Calculated properties

formula; space group; case; functional; remark; result; expt.
cubic barium zirconate; Pm3̄m; -; HSE06@PBE; -; computed bandgap 4.97 eV; band gap 4.97 eV (powder, 295 K, diffuse reflectance)
trigonal PtKS₆I; P3̄1c; -; DFT (PBE); doubtful: it includes the strain energy of another functional's geometry; ΔHf 0.10 eV atom⁻¹; -
B4NPSb2; R3m; -; optB88-vdW; -; mean density of states in a window of roughly ±0.2 eV centred on EF 0.098 states/eV per atom; -
orthorhombic Mn₂SeSO₈; Amm2; +2% biaxial strain in the (001) plane; r2SCAN meta-GGA; -; electron effective mass 0.54 m_e; -
hexagonal LiNbO₂ (lithium niobite); P6₃/mmc; +1% biaxial strain in the (0001) plane, other dimensions held; GW (G₀W₀@PBE); -; computed bandgap 2.34 eV; -
spinel Co2TiO4; Fd-3m; at 10 GPa; MACE-MPA-0 (machine-learned potential); -; cell volume per atom 10.4 Å3/atom; -
rhombohedral CrW₄; R3̄m; -3% biaxial strain in the (11-20) plane; PET-OMat-S (machine-learned potential); -; cell volume per atom 14.8 Å3/atom; -
L10 GaTi; P4/mmm; -; optB88-vdW; -; "mean density of states in a window of roughly ±0.2 eV centred on EF 0.706 states/eV per atom; Fermi-surface average of vF 4.248 10⁵ m/s"; -